vdW-DF predicts that Ca4Ag3Ge (space group R-3m) (+1.6% uniaxial strain along [11-20]) has a density of states within about 0.2 eV of the Fermi level of 0.438 states/eV per atom. DFT-r2SCAN predicts that Ag₂Zn₂AlGaSe₆ (space group P1, No. 1) has a mean electron effective mass of 0.13 electron masses. DFT-PBEsol gives Ti₆CSe₂ (space group C2/m, No. 12) ((001) plane strained biaxially by -3.6%) a density of states within about 0.2 eV of the Fermi level of 0.631 states/eV per atom, an energy relative to the unstrained cell of 31.13 meV/atom and a mean in-plane stress, positive in tension of -10.10 GPa. DFT-r2SCAN gives BeCdHg₄Zn₂Te₈ (space group Cm, No. 8) (under 4 GPa) (remark: doubtful) a calculated band gap of 0.54 eV. DFT-PBEsol predicts that lanthanum dicarbide (space group C2/m, No. 12) (at the lattice parameters of YC₂) has a density of states within about 0.2 eV of the Fermi level of 0.222 states/eV per atom. DFT (LDA) predicts that La2Ni2In (space group P4/mbm) has a volume of 21.0 Å³ per atom. DFT-r2SCAN predicts that Cu₂HgSiSeTe₃ (space group Cm, No. 8) has a calculated smallest direct gap of 0.241 eV. DFT-PBEsol gives Sr₂AsI (space group R3̄m, No. 166) a volume of 34.6 Å³ per atom. r2SCAN+rVV10 gives Ni₃Cu₃Ga₂ (space group Pmmm, No. 47) a formation energy of -0.23 eV per atom. r2SCAN+rVV10 gives PtZn₂Sn (space group P6₃/mmc, No. 194) (remark: doubtful: it includes the strain energy of another functional's geometry) a formation energy of -0.24 eV per atom. DFT-HSE06 predicts that BaCo₂Si (space group P6₃/mmc, No. 194) ((0001) plane strained biaxially by -2.4%) has a density of states within about 0.2 eV of the Fermi level of 0.269 states/eV per atom, a spin polarisation near the Fermi level of -12.44 % and a largest spin moment on one atom of 1.792 μB. DFT-r2SCAN predicts that 36H-silicon carbide ((0001) plane strained biaxially by -0.75%) has a volume of 10.2 Å³ per atom. Experimentally, unstrained SiC (P3m1) has a volume of 10.33 Å³/atom (diffraction).